3R-TaSe2 [R3m], at 2 GPa
functional: LDA
volume: 20.0 Å³/atom
expt.: TaSe2 (P63/mmc) at ambient pressure: volume 21.75 Å³/atom (diffraction)